Simulation summary

[Stillinger-Weber (force field)] ordered Hg0.5Cd0.5S0.5Te0.5 (P-4m2, No. 115): volume = 29.1 Å³/atom
[r2SCAN meta-GGA] Pb3Zr2TiO9 (Amm2, No. 38), -1.5% (100) biaxial strain: volume = 13.7 Å³/atom
[DFT (PBE)] siderite (FeCO3) (R-3c), +0.8% biaxial strain in the (0001) plane: volume = 9.9 Å³/atom; vs experiment: unstrained FeCO3 (R-3c): volume = 9.75 Å³/atom (diffraction)
[r2SCAN meta-GGA] ordered Si0.5Sn0.5 (I-4m2, No. 119): volume = 21.6 Å³/atom
[DFT-LDA] SCl (Aea2) (remark: doubtful: it relaxed to a cell whose proportions differ from the given one's by over 8%): volume = 22.4 Å³/atom
[PET-MAD-S 1.6 (machine-learned potential)] YZn3PAs2 (P-6m2, No. 187): volume = 25.8 Å³/atom
[GFN1-xTB (tight binding)] IrNi3Si8 (R-3m, No. 166), -2.4% (0001) biaxial strain (remark: doubtful: it relaxed to a cell whose proportions differ from the given one's by over 8%): volume = 17.1 Å³/atom
[DFT (PBEsol)] rock-salt ScN (Fm-3m), -0.75% biaxial strain in the (001) plane: volume = 11.0 Å³/atom; vs experiment: unstrained ScN (Fm-3m): volume = 10.94 Å³/atom (diffraction)
[DFT (PBEsol)] Sr2TiPbO6 (P4/mmm, No. 123): volume = 13.5 Å³/atom
[MACE-MPA-0 (machine-learned potential)] Nb6AsP5 (Imm2), +0.8% uniaxial strain along [010]: volume = 15.9 Å³/atom
[PET-OMAD-S (machine-learned potential)] YGa2AlN4 (P3m1, No. 156): volume = 12.7 Å³/atom
[PET-OMAD-S (machine-learned potential)] YSc2AlN4 (Cmme, No. 67): volume = 11.4 Å³/atom
[PET-MAD-S 1.6 (machine-learned potential)] delafossite CuYO2 (R-3m): volume = 15.3 Å³/atom
[PBE+U] Ag3Fe2TaO6 (C2/m, No. 12): volume = 12.9 Å³/atom
[DFT (PBEsol)] Ba8Sb4OH2 (I4/mmm), -1.2% biaxial strain in the (001) plane: volume = 32.9 Å³/atom
[DFT (PBEsol)] CsCl-type PdAl, +0.5% (110) biaxial strain: volume = 14.3 Å³/atom